Calculated properties

Ti2MoAu [P4/mmm]
functional: mBEEF
remark: doubtful: it includes the strain energy of another functional's geometry
formation energy per atom: -0.44 eV/atom

stishovite (SiO2) [P42/mnm], neutral O interstitial, 24-atom cell
functional: B3LYP
computed widest band gap in the vicinity of the Fermi level: 8.081 eV
computed occupied-unoccupied gap: 8.081 eV
expt.: undoped SiO2 (P42/mnm): optical gap 8.75 eV (single crystal, 290 K, optical absorption threshold)

ZrNiAl-type GdPdAl(10$\bar{1}$0) surface, t$_{film}$ = 6.2 Å
functional: HSE06
remark: doubtful: it includes the strain energy of another functional's geometry
E$_{surf}$: 1.33 J/m²

VPd$_{3}$ [Pm$\bar{3}$m, #221], $\mathrm{Lu_{V}}$, 1 of 8 replaced
functional: PBEsol
electronic DOS in a window of about ±0.4 eV centered on the Fermi energy: 0.901 states/eV per atom
electron spin polarization in an energy window around E$_{F}$: 68.02 %
total spin moment per cell: 7.299 μ_B
largest local magnetic moment (spin contribution): 1.359 μ_B

MgPd$_{4}$In$_{3}$ [I4/mmm, #139], neutral $\mathrm{Pd_{In}}$ (8-fold site), 32-site supercell
functional: r2SCAN+D3(BJ)-ATM
electronic DOS in a window of about ±0.4 eV centered on the Fermi energy: 0.347 states/eV per atom

VPd$_{5}$As [P4/mmm, #123], $\mathrm{Sb_{As}}$, 1 of 4 replaced
functional: r²SCAN
energy of substitution: 0.38 eV

Y$_{2}$ZrRh$_{3}$(10$\bar{1}$0) surface [P$\bar{3}$m1, #164], t$_{film}$ = 12.2 Å
functional: HSE06
remark: doubtful: it includes the strain energy of another functional's geometry
E$_{surf}$: 1.32 J/m²

ordered W$_{1.5}$Mo$_{1.5}$Ni [P4mm, #99], neutral $\mathrm{Ni_{Mo}}$ (next to 6 Mo, 4 Ni and 2 W), 32-site supercell
functional: LDA
electronic DOS in a window of about ±0.4 eV centered on the Fermi energy: 0.861 states/eV per atom

InGaSeTe [P6$_{3}$mc, #186], 2D slab, number of layers: 1
functional: rVV10
remark: doubtful
electron affinity (EA): 4.60 eV

KTlAu2Te2 [P-3m1], (11-20) surface, 11.6 Å film
functional: r²SCAN
electron affinity (EA): 3.58 eV

Sr$_{4}$MgZnSbAs$_{3}$ [Cm, #8]
functional: r²SCAN
direction-averaged hole mass m$_{h}$ (harmonic mean): 0.371 m_e
alloy formation enthalpy from the Cm parent compounds Sr$_{4}$MgZnSb$_{4}$ and Sr$_{4}$MgZnAs$_{4}$: 8.736 meV atom⁻¹

1T-TiS2 [P-3m1], Fe substituting for Ti, 25% Fe
functional: r2SCAN+rVV10
lattice parameter a: 3.389 Å
cell length c: 5.735 Å
mean distance between the dopant and its 6 nearest neighbours: 2.386 Å
per-atom volume change ΔV/V$_{0}$: -1.311 %